{"compound": "ZrCl (zirconium monochloride)", "space_group": "R-3m, No. 166", "lab value": "volume = 22.37 Å³/atom (diffraction)", "method": "optB88-vdW", "volume per atom [Å3/atom]": 22.5}
{"compound": "Ca2Au3Sb3O8", "space_group": "R32, No. 155", "method": "DFT (PBE)", "density ρ [g/cm^3]": 7.894, "mean distance to the closest neighbouring atom [Å]": 2.233, "unit-cell edge length a [Å]": 8.791, "cell parameter along the c axis [Å]": 10.98, "average of the 8 shortest interatomic distances from the Ca site [Å]": 2.720}
{"compound": "ZrScInC", "space_group": "P-6m2, No. 187", "system": "under biaxial strain of -3% in the (10-10) plane", "method": "r2SCAN meta-GGA", "volume per atom [Å3/atom]": 17.7}
{"compound": "SrCaSn2O6", "space_group": "Fm-3m, No. 225", "system": "at 5 GPa", "method": "PBE+D3", "hole effective mass (harmonic mean over directions) [m₀]": 1.022}
{"compound": "SnC (tin carbide)", "space_group": "R-3m, No. 166", "method": "DFT (PBE)", "N(E) within ~0.2 eV of E_F [states/eV per atom]": 0.143, "VRH shear modulus G [GPa]": 39.32, "Hill-averaged Young's modulus [GPa]": 103.3, "elastic stiffness constant C11 [GPa]": 199.0, "elastic stiffness constant C12 [GPa]": 50.88, "elastic stiffness constant C13 [GPa]": 29.25}
{"compound": "Al2SiO5", "space_group": "C2/c", "lab value": "Al2SiO5 (Pnma): band gap = 9.1 eV (single crystal, XPS valence edge plus core-level electron energy loss onset)", "method": "DFT-LDA", "calculated smallest valence-to-conduction band gap at the same k-point [eV]": 5.949}
{"compound": "ScAl2InO6", "space_group": "R3, No. 146", "method": "MACE-MPA-0 (machine-learned potential)", "VRH shear modulus G [GPa]": 96.72, "Hill-averaged Young's modulus [GPa]": 243.8, "elastic stiffness constant C11 [GPa]": 356.2, "elastic stiffness constant C12 [GPa]": 151.8, "elastic stiffness constant C13 [GPa]": 85.98, "elastic stiffness constant C33 [GPa]": 228.1}
{"compound": "Cu (copper)", "space_group": "I4/mmm, No. 139", "method": "r2SCAN meta-GGA", "remark": "doubtful: it includes the strain energy of another functional's geometry", "energy relative to the body-centred cubic (bcc) structure [meV/atom]": -1.18}
{"compound": "InBP2", "space_group": "P-6m2, No. 187", "method": "DFT-LDA", "remark": "doubtful", "N(E) within ~0.2 eV of E_F [states/eV per atom]": 0.160}
{"compound": "ordered GeS0.5Te0.5", "space_group": "Cm, No. 8", "method": "rev-vdW-DF2", "average electron effective mass [m₀]": 0.18}
{"compound": "ordered Na0.5Li0.5S", "space_group": "P63/mmc, No. 194", "method": "DFT (PBE)", "average electron effective mass [m₀]": 0.39}
{"compound": "CuCl2 (copper(II) chloride)", "space_group": "Fm-3m, No. 225", "method": "GFN1-xTB (tight binding)", "N(E) within ~0.2 eV of E_F [states/eV per atom]": 2.676, "average electron speed at the Fermi level [10⁵ m/s]": 0.670, "energy difference ΔE with respect to the P4/mmm phase [meV/atom]": 115.6}
{"compound": "CSi7", "space_group": "Amm2", "system": "+1% uniaxial strain along [010], other dimensions held", "method": "DFT (PBEsol)", "N(E) within ~0.2 eV of E_F [states/eV per atom]": 0.110, "strain energy per atom [meV/atom]": 1.083, "σ_uniaxial (tensile > 0) [GPa]": 2.092}
{"compound": "Mo2BC (molybdenum borocarbide)", "space_group": "I-4m2, No. 119", "system": "under biaxial strain of +1% in the (001) plane", "method": "DFT (PBEsol)", "perpendicular strain ε_⊥ along the (001) normal [%]": -0.999}
{"compound": "Rh6B2Sn5", "space_group": "P-62m", "system": "+1.6% uniaxial strain along [11-20]", "lab value": "unstrained Rh6B2Sn5 (P-62m): volume = 15.92 Å³/atom (diffraction)", "method": "DFT (PBEsol)", "volume per atom [Å3/atom]": 16.1}
{"compound": "TiWZn6", "space_group": "P4/mmm", "system": "+2% biaxial strain in the (001) plane", "method": "PET-OMat-S (machine-learned potential)", "volume per atom [Å3/atom]": 15.0}
{"compound": "CV2", "space_group": "P-3m1", "method": "MACE-MPA-0 (machine-learned potential)", "remark": "without LO-TO splitting", "highest optical phonon frequency at Γ [1/cm]": 558}
{"compound": "Ta2VCN2", "space_group": "P3m1, No. 156", "method": "DFT (PBEsol)", "density ρ [g/cm^3]": 12.33, "mean distance to the closest neighbouring atom [Å]": 2.158, "unit-cell edge length a [Å]": 2.904, "cell parameter along the c axis [Å]": 8.349, "average of the 6 shortest interatomic distances from the V site [Å]": 2.125}
{"compound": "AlTaO4 (aluminum tantalate)", "space_group": "C2/m, No. 12", "system": "uniaxial strain ε = -1.5% along [010]", "method": "HSE06@PBE", "calculated smallest valence-to-conduction band gap at the same k-point [eV]": 6.443}
{"compound": "PbCdSSe", "space_group": "R3m, No. 160", "method": "PET-OMat-S (machine-learned potential)", "lowest zone-centre optic mode frequency (negative when imaginary) [1/cm]": 25.62}
{"compound": "CrNbO2S2", "space_group": "Cmmm, No. 65", "method": "MACE-MPA-0 (machine-learned potential)", "lowest zone-centre optic mode frequency (negative when imaginary) [1/cm]": -101.8}
{"compound": "TaSiCSn", "space_group": "P3m1, No. 156", "method": "DFT (PBEsol)", "N(E) within ~0.2 eV of E_F [states/eV per atom]": 0.685}
{"compound": "SrMn2As2", "space_group": "P-3m1, No. 164", "system": "fixed SrMn2P2 cell", "method": "rev-vdW-DF2", "magnetization M [μB per atom]": 0.75}
{"compound": "hexagonal gallium nitride", "method": "DFT (PBE)", "lowest zone-centre optic mode frequency (negative when imaginary) [1/cm]": 137.4}